Simulation summary

Bi3ClO4 (C2/c) by BLYP -> volume per atom 21.4 Å³/atom; vs experiment: volume = 18.66 Å³/atom (293 K, diffraction)
wurtzite CdS (P63mc) by vdW-DF-cx -> calculated E_gap 1.11 eV; vs experiment: band gap = 2.5 eV (wurtzite, bulk)
ilmenite NiTiO3 (R-3) by BEEF-vdW -> a-axis lattice constant 5.085 Å, c lattice constant 13.942 Å; vs experiment: a = 5.044, c = 13.819 Å (ilmenite)
Mn5O12Si3 garnet by rVV10 -> formation energy -2.14 eV atom⁻¹
rock-salt CaO (Fm-3m) by r2SCAN+D3 -> calculated Eg (direct) 4.57 eV; vs experiment: smallest direct gap = 6.88 eV (NaCl structure, 2 K, at X)
InTe (Fm-3m) by r2SCAN0 (remark: without LO-TO splitting) -> highest phonon wavenumber at q = 0 (without LO–TO splitting) 80 cm⁻¹
LiYF4 (I41/a) by DFT (PBE) -> formation energy -3.76 eV atom⁻¹
rock-salt NiO by LAK (remark: without LO-TO splitting) -> highest phonon wavenumber at q = 0 (without LO–TO splitting) 366 cm⁻¹; vs experiment: highest zone-centre phonon = 399 cm⁻¹ (at room temperature, by infrared reflectivity, on a single crystal)
cubic FeS2 by DFT (PBE) -> spin magnetic moment μS on the iron atom 0.00 μB
Ru2VGe (Fm-3m) by r2SCAN meta-GGA (remark: in its own antiferromagnetic order) -> magnetic moment 0.00 μB/atom
zinc-blende GaSb (F-43m) by PBEsol, harmonic, on the crystal relaxed again in that -> TO phonon frequency at Γ 220 cm⁻¹; vs experiment: zone-centre TO phonon = 228 cm⁻¹ (table mostly at 300 K)
monoclinic CuO (C2/c) by vdW-DF2 -> volume per atom 12.0 Å³/atom; vs experiment: volume = 10.13 Å³/atom (diffraction)
P2S6Zn2 (C2/m) by BEEF-vdW -> volume per atom 21.8 Å³/atom
CsGdTe3Zn (Cmcm) by HSE06, corrected for spin-orbit coupling -> formation energy -1.28 eV atom⁻¹
Bi2Br9Cs3 perovskite by DFT (PBE) -> volume per atom 42.1 Å³/atom; vs experiment: volume = 38.79 Å³/atom (diffraction)
CaZn2 (Imma) by HSEsol -> isotropic shear modulus 27.6 GPa, E_iso 69.4 GPa, Poisson's ratio (polycrystalline average) 0.258, C11 116 GPa, C12 11.4 GPa, C13 31.6 GPa
Ru3Sn7 (Im-3m) by PBE0 -> formation energy -0.29 eV atom⁻¹
Cu2S4SnTl2 (Ibam) by vdW-DF3-opt2 -> formation energy -0.35 eV atom⁻¹
AsKSe2 (Cc) by LAK -> formation energy -0.72 eV atom⁻¹
C15 ZrZn2 (Fd-3m) by HSE06 hybrid DFT -> a-axis lattice constant 7.407 Å; vs experiment: a = 7.396 Å (C15 Cu2Mg type)
pyrochlore O7Sn2Ta2 by RPBE -> volume per atom 14.3 Å³/atom; vs experiment: volume = 13.04 Å³/atom (diffraction)
scacchite (Cl2Mn) by B3LYP (remark: it relaxed far from the starting structure) -> volume per atom 36.2 Å³/atom
rutile F2Mg (P42/mnm) by revPBE+D3 -> volume per atom 11.3 Å³/atom; vs experiment: volume = 10.88 Å³/atom (diffraction)
rhombohedral Sb2Te3 (R-3m) by HSEsol -> a-axis lattice constant 4.244 Å, c lattice constant 30.526 Å; vs experiment: a = 4.264, c = 30.458 Å (tetradymite, 298 K)